First-principles data

Task: estimate the WC result for Au₂SiTe₃ (space group Cm).
Answer: density of states N(E) averaged over approximately EF ± 0.4 eV 0.388 states/eV per atom

Q: What does SG4 give for V₃Cr₄ (space group R-3) (+1% strain along the [0001] axis, no transverse cell relaxation)?
A: The density of states N(E) averaged over approximately EF ± 0.4 eV is 0.911 states/eV per atom.

Task: estimate the r2SCAN meta-GGA result for Cu₄O₃ (space group I4₁/amd) ((110) plane strained biaxially by -0.8%) (remark: doubtful: the average over energy may be far from the value at the Fermi level itself, and can even change the other way).
Answer: density of states N(E) averaged over approximately EF ± 0.4 eV 0.172 states/eV per atom and near-EF spin polarization -6.91 %

Task: estimate the MS-PBEl result for PtMoO₄ (space group P-1).
Answer: density of states N(E) averaged over approximately EF ± 0.4 eV 0.297 states/eV per atom

Q: What does HSE06 hybrid DFT give for UAs2 (space group Pnma)?
A: The density of states N(E) averaged over approximately EF ± 0.4 eV is 0.125 states/eV per atom, the near-EF spin polarization is 36.75 % and the maximum local spin moment is 1.896 μ_B.
Experiment gives UAs2 (P4/nmm) an ordered moment of 1.61 μB (for U).

Task: estimate the DFT (PBEsol) result for Mg₃PdAu₅Zn₃ (space group Imm2) (uniaxial strain ε = +1.5% along [100]).
Answer: density of states N(E) averaged over approximately EF ± 0.4 eV 0.263 states/eV per atom, E_strained − E_unstrained 0.868 meV per atom and σ (uniaxial, tension positive) 0.786 GPa

Task: estimate the r2SCAN meta-GGA result for Cd₆SSe₂Te₃ (space group C2/m).
Answer: density of states N(E) averaged over approximately EF ± 0.4 eV 0.186 states/eV per atom

Q: What does AM05+SOC give for MnNi₂As (space group P4/mmm)?
A: The density of states N(E) averaged over approximately EF ± 0.4 eV is 0.640 states/eV per atom, the maximum local spin moment is 2.872 μ_B and the largest single-atom μ_orb (magnitude) is 0.019 μ_B.

Task: estimate the rev-vdW-DF2 result for NbW₃S₇Se (space group P3m1) ((0001) plane strained biaxially by -0.75%).
Answer: density of states N(E) averaged over approximately EF ± 0.4 eV 0.221 states/eV per atom, E_strained − E_unstrained 2.032 meV per atom and average in-plane stress (tensile positive) -2.134 GPa

Task: estimate the MS0 result for Co₅NiSe₈ (space group F-43m).
Answer: density of states N(E) averaged over approximately EF ± 0.4 eV 0.601 states/eV per atom

Task: estimate the vdW-DF3-opt1 result for W₂MoReSe₈ (space group Imm2) ((010) plane strained biaxially by +1%).
Answer: density of states N(E) averaged over approximately EF ± 0.4 eV 0.254 states/eV per atom

Q: What does OFR2 give for ScCu₂Zn (space group P4/mmm) (P4/mmm chemical order, 33% hetero-pairs)?
A: The density of states N(E) averaged over approximately EF ± 0.4 eV is 0.542 states/eV per atom.

Q: What does OFR2 give for VCrGaC (space group P-3m1)?
A: The density of states N(E) averaged over approximately EF ± 0.4 eV is 0.705 states/eV per atom.

Task: estimate the rVV10 result for InSbSe₄ (space group P1).
Answer: density of states N(E) averaged over approximately EF ± 0.4 eV 0.386 states/eV per atom

Task: estimate the DFT-LDA result for BaCaCd2Bi4 (space group Imma) (remark: doubtful).
Answer: density of states N(E) averaged over approximately EF ± 0.4 eV 0.341 states/eV per atom

Q: What does TM give for In2TiTe3 (space group P21/m)?
A: The density of states N(E) averaged over approximately EF ± 0.4 eV is 0.556 states/eV per atom.